Calculated properties

r2SCAN meta-GGA predicts that Be3HgS3Se (space group P3m1) has a cell volume per atom of 17.6 Å³ per atom.
HISS+SOC gives Al5AsSb4 (space group Cm) a cell volume per atom of 27.6 Å³ per atom.
BEEF-vdW predicts that SnGe2C (space group R3m) (at 6 GPa) has a cell volume per atom of 19.0 Å³ per atom.
r2SCAN+D3(BJ) predicts that Ge4S2Se5Te (space group P3m1) has a cell volume per atom of 22.6 Å³ per atom.
PET-OMat-S (machine-learned potential) predicts that CeCuGe (space group P63/mmc) ((0001) plane strained biaxially by -1.6%) has a cell volume per atom of 20.4 Å³ per atom. Experiment gives unstrained CeCuGe (P63/mmc) a volume of 21.28 Å³/atom (diffraction).
HSE06 hybrid DFT predicts that PtPd6Au (space group Fm-3m) has a cell volume per atom of 15.2 Å³ per atom.
r2SCAN meta-GGA gives CsZnBiBr6 (space group P312) a cell volume per atom of 40.0 Å³ per atom.
r2SCAN+D3(BJ) gives Sr3NF3 (space group Pm-3m) a cell volume per atom of 19.3 Å³ per atom.
PET-MAD-S 1.6 (machine-learned potential) gives HfTiSb (space group P4/nmm) a cell volume per atom of 20.1 Å³ per atom.
HSE06 hybrid DFT gives Cd6SeS3Te2 (space group C2) a cell volume per atom of 29.1 Å³ per atom.
AM05 gives InI (indium monoiodide) (space group Cmcm) a cell volume per atom of 36.1 Å³ per atom. In the lab, InI (Cmcm) shows a volume of 37.35 Å³/atom (diffraction).
optB88-vdW gives ScZrSnC (space group P-6m2) a cell volume per atom of 18.2 Å³ per atom.
DFT (PBEsol) gives YCu2Sn (space group Fm-3m) a cell volume per atom of 17.4 Å³ per atom.
SOGGA predicts that TaWAu8 (space group Cmmm) has a cell volume per atom of 16.6 Å³ per atom.
MACE-MPA-0 (machine-learned potential) predicts that La2CaAl (space group P4mm) has a cell volume per atom of 32.2 Å³ per atom.
MACE-MPA-0 (machine-learned potential) predicts that Fe8B3C (space group P422) has a cell volume per atom of 8.9 Å³ per atom.
PET-OMAD-S (machine-learned potential) predicts that Hf2WGa3 (space group R-3m) has a cell volume per atom of 16.7 Å³ per atom.
PET-OMAD-S (machine-learned potential) gives SnSi4Ge2C (space group Pm) a cell volume per atom of 19.2 Å³ per atom.
r2SCAN+SOC gives In2Al4AsSb5 (space group P3m1) a cell volume per atom of 30.1 Å³ per atom.
HSE06 hybrid DFT gives Ga4BAs5 (space group I-4m2) ([100] axis strained uniaxially by +1%) a cell volume per atom of 21.0 Å³ per atom.
PET-OMat-S (machine-learned potential) gives K2NiF4-type Ba2ZrO4 a cell volume per atom of 17.4 Å³ per atom. In experiments on it, the volume is 17.16 Å³/atom (diffraction).
r2SCAN+rVV10 gives gamma-indium(II) selenide (space group R3m) a cell volume per atom of 29.5 Å³ per atom.
r2SCAN meta-GGA predicts that TaPt2Al (space group P4/mmm) has a cell volume per atom of 15.2 Å³ per atom.
BLYP gives Ca2Cd3ZnO6 (space group C2) a cell volume per atom of 20.4 Å³ per atom.